r²SCAN gives a sheet of VMn3Te8 (R-3m) (1 layer) a net spin moment of 0.89 μB/atom.
SOGGA predicts that Mn2Co4AlSn (C2/m) has a net spin moment of 1.13 μB/atom.
r2SCAN+rVV10 predicts that the (010) Pd$_{5}$V surface (No. 65) (17.1 Å slab) has a net spin moment of 0.21 μB/atom.
GGA-PBEsol gives a (100) film of Co$_{4}$FeGe (about 15 Å thick, orientation given in the ordered crystal's axes, with nickel in place of the outermost cobalt) a net spin moment of 1.12 μB/atom.
SCAN+rVV10 gives Ni$_{2}$Co$_{8}$Fe$_{3}$ (No. 12) a net spin moment of 1.83 μB/atom.
GGA-PBEsol gives the (110) CrScO$_{4}$ surface (No. 141) (7.2 Å slab) a net spin moment of 0.17 μB/atom.
r²SCAN gives Al$_{8}$Rh$_{2}$Fe (No. 71) (remark: not the ground state) a net spin moment of 0.12 μB/atom.
BEEF-vdW predicts that the (001) surface of CoPd2 (Immm) (8.1 Å film) has a net spin moment of 0.93 μB/atom.
GGA-PBEsol gives Cu$_{2}$Pb$_{3}$SrO$_{6}$ (No. 5) a net spin moment of 0.00 μB/atom.
HSE03 gives a (100) film of Ta6Ru5Rh (about 12 Å thick ({110} on the underlying tetragonal axes), with Mn for the outermost Ru) a net spin moment of 0.49 μB/atom.
rVV10 predicts that a sheet of PtVS$_{4}$ (No. 12) (1L) has a net spin moment of 0.17 μB/atom.
GGA-PBEsol gives MnW$_{4}$ (No. 87) a net spin moment of 0.24 μB/atom.
r2SCAN+rVV10 predicts that L12 TiCo3 (Pm-3m) (remark: doubtful) has a net spin moment of 0.70 μB/atom.
PBEsol+SOC gives the (100) MnCoS$_{3}$ surface (No. 11) (11.3 Å slab) a net spin moment of 0.49 μB/atom.
r2SCAN+rVV10 predicts that Ni$_{3}$Rh (No. 221) has a net spin moment of 0.88 μB/atom.
HSE12s predicts that Mn$_{2}$PbO$_{6}$ (No. 162) (remark: not the ground state) has a net spin moment of 0.67 μB/atom.
HSE predicts that the (110) CoIrGe$_{2}$ surface (No. 225) (4.2 Å slab) has a net spin moment of 0.50 μB/atom.
r²SCAN gives the (101) surface of TiPd3Zn2 (P4/mmm) (11.0 Å film) a net spin moment of 0.17 μB/atom.
HSE gives Ni$_{4}$Mg$_{3}$Ca$_{3}$O$_{12}$ (No. 65) a net spin moment of 0.18 μB/atom.
HSE gives NiRh$_{2}$Co$_{5}$ (No. 8) a net spin moment of 1.48 μB/atom.
HSE predicts that RuSr$_{2}$LiO$_{6}$ (No. 87) has a net spin moment of 0.10 μB/atom.
r²SCAN predicts that CrAgP$_{2}$S$_{6}$ (No. 13) (remark: not the ground state) has a net spin moment of 0.30 μB/atom.
HSE gives the (11$\bar{2}$0) AuPt$_{2}$Fe surface (No. 166) (4.1 Å slab) a net spin moment of 1.16 μB/atom.
r2SCAN+rVV10 predicts that the (11$\bar{2}$0) ordered CrTa$_{0.5}$Nb$_{0.5}$C$_{2}$ surface (No. 166) (6.1 Å slab) has a net spin moment of 0.68 μB/atom.
M05-2X predicts that Ag$_{2}$Cr$_{2}$SbS$_{6}$ (No. 12) has a net spin moment of 0.45 μB/atom.
GGA-PBEsol predicts that Pd$_{3}$Co (No. 139) has a net spin moment of 0.73 μB/atom. When Pd3Co (alloy, Fm-3m) is measured, the saturation moment per atom is 0.85 μB (magnetic induction).
LDA gives the (110) surface of VIrAl2 (Fm-3m) (4.3 Å film) a net spin moment of 0.00 μB/atom.
rVV10 predicts that a sheet of Sn$_{3}$V$_{2}$S$_{10}$ (No. 12) (2-layer) has a net spin moment of 0.13 μB/atom.
r²SCAN predicts that the (11$\bar{2}$0) AlCrTaC surface (No. 187) (7.4 Å slab) has a net spin moment of 0.55 μB/atom.
HSE predicts that the (001) BiRuPb$_{2}$O$_{6}$ surface (No. 14) (16.6 Å slab) (remark: not the ground state) has a net spin moment of 0.30 μB/atom.
HSE gives Ir$_2$BiO$_6$ (P$\bar{3}$1m, #162) (remark: not the ground state) a net spin moment of 0.32 μB/atom.
HISS gives Fe$_{5}$Mn$_{3}$Nb$_{8}$ (No. 221) a net spin moment of 0.55 μB/atom.